First-principles data

NdLi₃Se₃ (R3̄) by HSE06 hybrid DFT (remark: 4f levels left out) => computed band gap 3.21 eV
CaO2 (C2/c) by DD-r2SCANH => computed band gap 7.15 eV
InNaS₂ (R3̄m) by r2SCAN meta-GGA => computed band gap 2.31 eV; vs experiment: band gap = 2.3 eV
Sb₂SeS₂ (Pnma) by r2SCAN+rVV10 => computed band gap 0.53 eV; vs experiment: Sb2SeS2 (alloy, Pnma): band gap = 1.42 eV (film, optical transmission)